DFT results

Task: estimate the GGA-PBEsol result for Sc2InGaO6 (space group No. 1) (P1 configuration, 57% heteroatomic pairs) (remark: doubtful: the cells may differ in a second way, such as a distortion that only some of them made, so their differences needn't come from the stated change).
Answer: theoretical band gap 2.56 eV

Task: estimate the GGA-PBEsol result for Ag3Ni3Sn2 (space group P4mm).
Answer: energy of formation -0.05 eV per atom

Task: estimate the PBE+D3(BJ) result for Mo2SSe2Te (space group No. 156) (P3m1 configuration, 27% heteroatomic pairs).
Answer: volume 20.0 Å³ per atom

Task: estimate the MACE-MPA-0 (machine-learned potential) result for Sr2LaIrO6 (space group No. 148).
Answer: bulk modulus 115 GPa

Task: estimate the GGA-PBE result for Sr2HfTiO6 (space group No. 123) (constrained to the Sr2HfZrO6 lattice).
Answer: mean distance to the nearest neighbour 2.226 Å and mean distance from the Ti site to its 6 nearest neighbours 2.045 Å

Task: estimate the GGA-PBEsol result for Cd2SiMoO7 (space group Cm) (-3% uniaxial strain along [010]).
Answer: energy relative to the unstrained cell 2.102 meV/atom and uniaxial stress, positive in tension -1.435 GPa

Task: estimate the SevenNet-0 (machine-learned potential) result for PbFe2ZrO6 (space group No. 146) (-1% uniaxial deformation along [0001]).
Answer: energy relative to the unstrained cell 0.515 meV/atom and uniaxial stress, positive in tension -1.315 GPa

In experiments on unstrained C (Fd-3m), the smallest direct gap is 7.3 eV (ultraviolet reflectance with Kramers-Kronig analysis).
Q: What does SCC-DFTB (tight binding) give for C (space group Ia-3) (+2.4% biaxial strain in the (110) plane)?
A: The theoretical smallest direct gap is 3.936 eV.